First-principles data

Q: What does PBE give for Nb$_3$VC$_3$Si (space group P3m1, trigonal) (uniaxial strain ∥ [1-100]: -1%)?
A: The volume is 12.0 Å³ per atom.

In experiments on unstrained In0.4Ga0.6As (alloy, F-43m), the highest zone-centre phonon is 260 cm⁻¹ (far-infrared reflectivity).
Task: estimate the PET-OMat-S (machine-learned potential) result for In2Ga3As5 (space group R3m) (on the lattice of In2Ga3P5) (remark: without LO-TO splitting).
Answer: highest zone-center phonon frequency 287 cm⁻¹

Task: estimate the SCAN result for HgCd$_3$S$_3$Se (space group P3m1, trigonal) (remark: doubtful: it includes the strain energy of another functional's geometry).
Answer: formation energy -0.62 eV per atom

Q: What does HSE06@PBE give for BaAl2SnO6 (space group R32)?
A: The computed smallest direct gap is 1.728 eV.

Q: What does PBE give for TiSn$_3$O$_8$ (space group Immm, orthorhombic) (uniaxial strain ∥ [100]: -3%)?
A: The longest distance from Ti to its first shell of neighbours is 2.042 Å and the mean transverse strain is 1.081 %.

Q: What does GLLB-SC give for BaSrZr$_2$O$_6$ (space group Fm-3m, cubic)?
A: The mean electron effective mass is 0.57 electron masses.

As measured, Ge2N2O (Cmc21) has a volume of 13.68 Å³/atom (diffraction).
Q: What does PBE give for Ge$_2$N$_2$O (space group Cmc2$_1$, orthorhombic)?
A: The volume is 14.3 Å³ per atom.

In experiments on KNbO3 (P4mm), the volume is 12.98 Å³/atom (diffraction).
Task: estimate the PET-OMat-S (machine-learned potential) result for rhombohedral KNbO$_3$ (space group R3m, rhombohedral).
Answer: volume 13.7 Å³ per atom

Q: What does PET-OMAD-S (machine-learned potential) give for HfZrO$_4$ (space group P-4m2, tetragonal) (uniaxial [001] strain of +3%, laterally clamped)?
A: The energy relative to the unstrained cell is 8.423 meV/atom and the uniaxial stress, positive in tension is 7.719 GPa.

Task: estimate the SevenNet-l3i5 (machine-learned potential) result for Mn3Ni3Sn2 (space group Amm2).
Answer: shear modulus (Hill average) 42.48 GPa, Young's modulus (Hill average) 115.4 GPa, Poisson's ratio (Hill average) 0.358, longitudinal speed of sound in a polycrystal 4.681 km/s, transverse speed of sound in a polycrystal 2.202 km/s and elastic Debye temperature 308.4 K

Task: estimate the r2SCAN result for WCS (space group C2/m, monoclinic) (P = 5 GPa).
Answer: lattice constant a 8.297 Å, lattice constant b 3.072 Å, lattice constant c 6.477 Å, density 10.84 g/cm³, mean distance to the nearest neighbour 2.061 Å and shortest distance from W to its first shell of neighbours 2.179 Å

Q: What does MACE-MPA-0 (machine-learned potential) give for ScCoBC (space group P4mm, tetragonal)?
A: The lowest optical phonon at the zone centre (negative if imaginary) is 88.62 cm⁻¹.

Q: What does PBEsol+D3(BJ) give for Be$_2$SeS (space group P-4m2, tetragonal)?
A: The formation energy is -0.93 eV per atom.

In the lab, unstrained InAs (F-43m) shows a volume of 27.79 Å³/atom (diffraction).
Q: What does PBEsol give for wurtzite InAs (-2% biaxial strain parallel to (0001))?
A: The volume is 27.4 Å³ per atom.

Task: estimate the PBE result for MgFeSn$_2$H$_6$ (space group Amm2, orthorhombic).
Answer: volume 11.9 Å³ per atom

Task: estimate the PBEsol result for YAgTe$_2$ (space group P-42$_1$m, tetragonal) (uniaxial strain ∥ [110]: +1%) (remark: doubtful).
Answer: mean electronic relative permittivity 12.10 and long-wavelength refractive index (mean over directions) 3.479

Task: estimate the PBE result for Mg$_2$SnSiN$_4$ (space group I-4, tetragonal).
Answer: volume 12.5 Å³ per atom

Task: estimate the r2SCAN+rVV10 result for Pb$_2$SnTiO$_6$ (space group Pmm2, orthorhombic).
Answer: mean electron effective mass 0.78 electron masses

Q: What does PBEsol give for MnCoNi$_6$ (space group P4/mmm, tetragonal) (uniaxial strain ∥ [001]: +2%)?
A: The volume is 10.7 Å³ per atom.

Task: estimate the LDA result for In$_4$Al$_2$N$_4$AsP (space group Cm, monoclinic) (uniaxial strain ∥ [010]: +3%).
Answer: energy relative to the unstrained cell 5.865 meV/atom and uniaxial stress, positive in tension 3.803 GPa

Task: estimate the PBEsol result for Ca$_3$Ag$_3$P$_2$As (space group P-6, hexagonal) (uniaxial strain ∥ [1-100]: -2%).
Answer: energy relative to the unstrained cell 2.906 meV/atom and uniaxial stress, positive in tension -2.345 GPa

Task: estimate the PET-OMat-S (machine-learned potential) result for AuLi (space group P6$_3$/mmc, hexagonal).
Answer: volume 19.3 Å³ per atom

Q: What does PBE give for NbNiAs (space group Pnma, orthorhombic)?
A: The formation energy is -0.53 eV per atom.

Q: What does PBEsol give for ZrSiC$_2$ (space group R3m, rhombohedral)?
A: The formation energy is 0.03 eV per atom.